{"compound": "hexagonal BiNa3", "space_group": "P6_3/mmc", "method": "DFT-PBEsol", "mean atomic volume [Å³ per atom]": 31}
{"compound": "HfTiSiGe", "space_group": "Pm", "method": "MACE-MPA-0 (machine-learned potential)", "mean atomic volume [Å³ per atom]": 17}
{"compound": "BiPdRb2As", "space_group": "Amm2", "method": "DFT (LDA)", "mean atomic volume [Å³ per atom]": 32}
{"compound": "YNiRh4", "space_group": "Cmmm", "method": "SevenNet-l3i5 (machine-learned potential)", "mean atomic volume [Å³ per atom]": 17}
{"compound": "AlGaInAs3", "space_group": "Imm2", "method": "DFT-PBEsol", "mean atomic volume [Å³ per atom]": 25}
{"compound": "IrRu3Rh6Ni2Al12", "space_group": "Fmm2", "method": "SevenNet-l3i5 (machine-learned potential)", "mean atomic volume [Å³ per atom]": 13}
{"compound": "Sn2S3Se", "space_group": "Pm", "method": "PBE+D3(BJ)", "mean atomic volume [Å³ per atom]": 23}
{"compound": "ordered Mg0.25Zn0.75O", "space_group": "R3m", "method": "rigid-ion Morse (force field)", "mean atomic volume [Å³ per atom]": 12}
{"compound": "YVSi2S2", "space_group": "P4mm", "method": "SevenNet-0 (machine-learned potential)", "mean atomic volume [Å³ per atom]": 17}
{"compound": "rocksalt LiF", "method": "PBE+D3", "mean atomic volume [Å³ per atom]": 8, "experiment": "volume 8.17 Å³/atom (diffraction)"}
{"compound": "ordered Hf0.5Zr0.5PCl", "space_group": "Pm", "method": "PET-OMat-S+D3(BJ) (machine-learned potential)", "mean atomic volume [Å³ per atom]": 23}
{"compound": "GaRbSeTe", "space_group": "Fmmm", "method": "MACE-MPA-0 (machine-learned potential)", "mean atomic volume [Å³ per atom]": 34}
{"compound": "TiZr2Si3O12", "space_group": "P2", "method": "DFT-PBEsol", "mean atomic volume [Å³ per atom]": 16}
{"compound": "Mg3Au", "space_group": "P6_3/mmc", "method": "DFT-PBE", "mean atomic volume [Å³ per atom]": 19, "experiment": "volume 19.72 Å³/atom (diffraction)"}
{"compound": "ordered Hf0.5Zr0.5O2", "space_group": "P2_1/c", "method": "DFT-PBEsol", "mean atomic volume [Å³ per atom]": 13}
{"compound": "Mg3Cd3TeS5", "space_group": "P31m", "method": "PET-MAD-S 1.6+D3(BJ) (machine-learned potential)", "mean atomic volume [Å³ per atom]": 25}
{"compound": "LiCa4GaAs4", "space_group": "Cm", "method": "DFT-PBE", "mean atomic volume [Å³ per atom]": 25}
{"compound": "ordered Zn0.5Cd0.5S", "space_group": "P-4m2", "method": "PET-OMAD-S+D3(BJ) (machine-learned potential)", "mean atomic volume [Å³ per atom]": 21}
{"compound": "ordered GaAs0.4Sb0.6", "space_group": "R3m", "method": "PET-OMAD-S (machine-learned potential)", "mean atomic volume [Å³ per atom]": 26}
{"compound": "SnGe3Se4", "space_group": "Pm-3m", "method": "r²SCAN+rVV10", "mean atomic volume [Å³ per atom]": 23}
{"compound": "Al6In2As5N3", "space_group": "Pm", "method": "DFT-PBEsol", "mean atomic volume [Å³ per atom]": 18}
{"compound": "trigonal Te", "method": "PET-MAD-S 1.6 (machine-learned potential)", "remark": "doubtful: it relaxed to a cell whose proportions differ from the given one's by over 8%", "mean atomic volume [Å³ per atom]": 37, "experiment": "volume 33.77 Å³/atom (diffraction)"}
{"compound": "Ge2Si3C3Sn2", "space_group": "R3m", "method": "DFT-PBE", "mean atomic volume [Å³ per atom]": 17}
{"compound": "InLiTe2", "space_group": "P3m1", "method": "DFT-PBEsol", "mean atomic volume [Å³ per atom]": 32}